Calculated properties

## CsSO3F (space group R3m)
HSE06 results
calculated energy band gap: 6.83 eV

## ZnSr2O2Cl2 (space group I4/mmm)
HSE06 results
calculated energy band gap: 3.44 eV
observed: band gap = 3.66 eV (powder, 295 K, diffuse reflectance)

## L21 AlTiMn2
r²SCAN results
calculated energy band gap: 0.00 eV

## BaCsF3 (space group R3c)
GW (G0W0@r2SCAN) results
calculated energy band gap: 9.40 eV

## Fe6ZrGe6 (space group P6/mmm)
PBE results
calculated energy band gap: 0.00 eV

## Ca2AsI (space group R-3m)
DD-RSH-CAM with spin-orbit coupling results
calculated energy band gap: 2.54 eV

## Be4BaKAs4 (space group P4/mmm)
PBE results
calculated energy band gap: 0.00 eV

## ordered Mg0.5Hg0.5Te (space group Pmc21)
HSE06 results
calculated energy band gap: 1.50 eV

## AlZr2Si (space group I41md)
r²SCAN results
calculated energy band gap: 0.00 eV

## Zn5Li6O8 (space group P1)
HSE06 results
calculated energy band gap: 3.74 eV

## RuMo3 (space group Pm-3n)
r²SCAN results
calculated energy band gap: 0.00 eV
observed: band gap = 0 eV (A15, a metal, no gap)

## Zn3Rh4Lu (space group Cmmm)
PBE results
calculated energy band gap: 0.00 eV

## SbSeI (space group Pnma)
HSE06 results
calculated energy band gap: 1.92 eV
observed: band gap = 1.66 eV (indirect)

## Bi2PrLi3 (space group P-3m1)
r²SCAN results
remark: 4f levels left out
calculated energy band gap: 0.00 eV

## AlInTe3 (space group Cc)
HSE06 results
calculated energy band gap: 1.78 eV

## oldhamite (CaS)
r2SCAN+rVV10 results
calculated energy band gap: 2.74 eV
observed: band gap = 4.4 eV (indirect)

## Mg2LiNaN2 (space group P4/nmm)
HSE06 results
calculated energy band gap: 2.67 eV

## GdNaRb2Cl6 (space group P21/c)
r2SCAN+rVV10 results
calculated energy band gap: 4.48 eV

## antifluorite Na2S (space group Fm-3m)
r2SCAN+rVV10 results
calculated energy band gap: 3.06 eV

## NiBaBN (space group P4/nmm)
PBE results
calculated energy band gap: 0.00 eV

## LiInSi2Se6 (space group Cc)
HSE06 results
calculated energy band gap: 2.90 eV

## La2CuFeO6 (space group R-3)
r2SCAN+U results
calculated energy band gap: 0.64 eV

## TaCuO3 (space group R-3c)
HSE06 results
calculated energy band gap: 2.10 eV
observed: band gap = 2.23 eV (powder, diffuse reflectance)

## K6Fe2O5 (space group Cm)
r²SCAN results
calculated energy band gap: 2.00 eV